* AlBN2 (#8): PET-OMat-S (machine-learned potential) average volume per atom 8.8 A^3/atom
* Ba3Ti2O7 (Fmm2), -1% biaxial strain in the (001) plane: GGA-PBEsol average volume per atom 13.8 A^3/atom
* MgLa4HgSe8 (I-4): PET-MAD-S 1.6 (machine-learned potential) average volume per atom 26.5 A^3/atom
* SnWS3Se (Ima2): SevenNet-0 (machine-learned potential) average volume per atom 23.6 A^3/atom
* ordered ZnTe0.5S0.5 (#123): GGA-PBEsol average volume per atom 19.5 A^3/atom
* AlC3Ta4 (#194), (0001)-plane biaxial strain: -2.4%: GGA-PBEsol average volume per atom 12.2 A^3/atom; vs experimental value: unstrained AlC3Ta4 (P63/mmc): volume 12.64 Å³/atom (293 K, diffraction)
* SiO2 (P6222), +1.2% biaxial strain in the (0001) plane: GGA-PBEsol average volume per atom 13.9 A^3/atom; vs experimental value: unstrained SiO2 (P6222): volume 13.23 Å³/atom (diffraction)
* N2NbZr (#187): PW91 average volume per atom 11.5 A^3/atom
* CoNi4Si10 (#71), (001)-plane biaxial strain: +1.2%: PET-OMat-S (machine-learned potential) average volume per atom 13.3 A^3/atom
* NbS2Se6W3 (#8): GFN1-xTB (tight binding) average volume per atom 18.0 A^3/atom
* CoAg2Cu2 (R3m), +0.5% biaxial strain in the (0001) plane: EAM (force field) average volume per atom 14.3 A^3/atom
* TaS2 (Pa-3): PBE+D3(BJ) average volume per atom 18.2 A^3/atom; vs experimental value: TaS2 (Fmm2): volume 35.06 Å³/atom (diffraction)
* cubic perovskite lead hafnate: GGA-PBEsol average volume per atom 14.0 A^3/atom; vs experimental value: PbHfO3 (Pbam): volume 13.97 Å³/atom (diffraction)
* CuAu-ordered InGaSb2 (P-4m2): LDA average volume per atom 30.5 A^3/atom
* CoGa8Y2 (#123): MACE-MPA-0 (machine-learned potential) average volume per atom 18.3 A^3/atom
* C3Ge2Si4Sn (#156): GGA-PBE average volume per atom 15.8 A^3/atom
* AuLa (#63), pressurized to 2 GPa: WC average volume per atom 25.7 A^3/atom
* CdO6Sn2Zn (#146), R3 atomic arrangement with 54% mixed pairs: MACE-MPA-0 (machine-learned potential) average volume per atom 12.9 A^3/atom
* Fe2CoPd (P4/mmm), -3% biaxial strain in the (001) plane: PET-OMat-S (machine-learned potential) average volume per atom 12.5 A^3/atom
* AsGa2InSb2 (#156): PET-MAD-S 1.6 (machine-learned potential) average volume per atom 28.9 A^3/atom
* ordered Ge0.625Si0.375 (#156): Tersoff (force field) average volume per atom 21.6 A^3/atom
* Cd5S5SeZn (#156), pressurized to 1.5 GPa: Stillinger-Weber (force field) average volume per atom 23.9 A^3/atom
* ClCr2P (#99): LDA (remark: doubtful: the cell isn't fully relaxed) average volume per atom 15.8 A^3/atom
* O6Si2Sn (#5), pressurized to 1.5 GPa: PET-OMat-S (machine-learned potential) average volume per atom 14.2 A^3/atom
* Li2NbO6Ta (#148), R-3 atomic arrangement with 100% mixed pairs: SevenNet-l3i5 (machine-learned potential) average volume per atom 11.7 A^3/atom
* ordered ZnS0.5Se0.5 (#166): GGA-PBE average volume per atom 18.1 A^3/atom
* WO3 (tungstic oxide) (#204): GGA-PBE average volume per atom 14.0 A^3/atom; vs experimental value: WO3 (P21/c): volume 13.22 Å³/atom (diffraction)
* AlAsGaSb (#156): GGA-PBE average volume per atom 26.8 A^3/atom
* PdAu (Fd-3m): r²SCAN average volume per atom 16.2 A^3/atom
* CuIn2 (Cmmm): LDA average volume per atom 19.2 A^3/atom
* AlB6Sb7 (#8), ε_[100] = -2.4%, uniaxial: GGA-PBE average volume per atom 19.6 A^3/atom
* CdFHgSb (#187): PBE+D3 average volume per atom 27.4 A^3/atom